When WMoS2Se2 (Cm) (+3.6% uniaxial strain along [001], other dimensions held) is calculated with PBE+D3(BJ), the computed lowest direct band-gap energy E_dir is 1.332 eV. In experiments on WMoS2Se2 (alloy, P63/mmc), the optical gap is 1.74 eV (nanostructure, UV-Vis absorbance).
We ran WC on chalcopyrite-type ZnGeP2 (+1.5% uniaxial strain along [001], other dimensions held) and found that its computed lowest direct band-gap energy E_dir is 1.250 eV. When unstrained ZnGeP2 (chalcopyrite, I-42d) is measured, the smallest direct gap is 2.37 eV (298 K).